{"formula": "beta-NaBH4(001) surface", "sg": "P4_2/nmc, No. 137", "case": "11.6 Å thin film", "xc": "GGA-PBEsol", "calculated E_gap [eV]": 5.79}
{"formula": "In3Pt2Y2(001) surface", "sg": "C2/m, No. 12", "case": "13.6 Å thin film", "xc": "HISS+SOC", "calculated E_gap [eV]": 0.00}
{"formula": "Mo5V6Ti(010) surface", "sg": "Cmmm, No. 65", "case": "6.5 Å thin film", "xc": "HSEsol", "calculated E_gap [eV]": 0.00}
{"formula": "Zn5SSe3Te(11-20) surface", "sg": "R3m, No. 160", "case": "8.0 Å thin film", "xc": "HSE", "calculated E_gap [eV]": 2.73}
{"formula": "CaCo4Sn6", "sg": "I-42m", "xc": "HSE", "calculated E_gap [eV]": 0.00}
{"formula": "ordered Cs0.2Rb0.8Br", "sg": "Immm, No. 71", "xc": "HSE", "calculated E_gap [eV]": 5.37}
{"formula": "TaAgO3(100) surface", "sg": "P4/mbm, No. 127", "case": "8.3 Å thin film", "xc": "GW (G₀W₀@r²SCAN)", "calculated E_gap [eV]": 3.74}
{"formula": "CdO(0001) surface", "sg": "P6_3/mmc, No. 194", "case": "11.8 Å thin film", "xc": "HSE12", "calculated E_gap [eV]": 1.94, "experimental value": "bulk CdO (Fm-3m): band gap = 0.84 eV (100 K, thermoreflectance)"}